[r²SCAN+rVV10] CdK2GeO4 (I-4), gallium-on-germanium substitution, 1/4 substitution: net spin magnetization integrated over the cell = 1 μ_B, largest local magnetic moment (spin contribution) = 0.149 μ_B
[HSE06] Ga5NPAs3 (Imm2), sulfur-on-nitrogen substitution, 1/5 substitution: calculated widest gap in the density of states around EF = 0.906 eV, calculated E_LUMO − E_HOMO = 0.000 eV
[r2SCAN] CuMg2F8 (C2/m) (remark: doubtful: it includes the strain energy of another functional's geometry): ΔEf = -2.6 eV per atom
[vdW-DF2] tin(II) telluride (SnTe) (Pnma), two-dimensional structure, 1L: conduction band minimum below the vacuum level = 3.8 eV; vs lab value: SnTe (cubic, Fm-3m): electron affinity = 4.5 eV (298 K)
[HSE06] wurtzite boron phosphide (P63mc), bromine-on-phosphorus substitution, Br doping level: 12.5% (remark: doubtful: the cells may differ in a second way, such as a distortion that only some of them made, so their differences needn't come from the stated change): calculated widest gap in the density of states around EF = 2.417 eV, calculated E_LUMO − E_HOMO = 2.417 eV; vs lab value: undoped BP (F-43m): band gap = 2.0 eV (300 K)
[PBEsol] Y2TiPd9 (P4/mmm), neutral Y vacancy, 24-atom cell: DOS within ~0.4 eV of EF = 0.742 states/eV per atom
[PBEsol] InCuMg2S4 (I-42m), (100) surface plane, d_slab = 8.4 Å: calculated band gap = 1.2 eV
[PBEsol] CsPO2H2 (Pnma), (001) surface plane, d_slab = 11.9 Å: conduction band minimum below the vacuum level = 0.7 eV